Computed values

ordered Cs0.25Rb0.75H (space group Pm-3m, No. 221), K atom occupying a Cs lattice site, 1 in 4
functional: PBEsol
substitution energy E_sub: -0.12 eV

beta-GaAlO3 (100) surface, 11.8 Å film
functional: HSE06@PBE
computed bandgap: 4.74 eV
experiment: GaAlO3 (alloy, R-3c): band gap = 6.45 eV (film, XPS energy-loss onset)

GaMo6Sb (space group Pm-3, No. 200), neutral Mo-on-Ga antisite, 32-atom cell, from the pure elements
functional: PBE
E_form: 1.49 eV

WSiGe (0001) surface (space group P3_212, No. 153), 11.1 Å film
functional: PBEsol
work function φ: 4.45 eV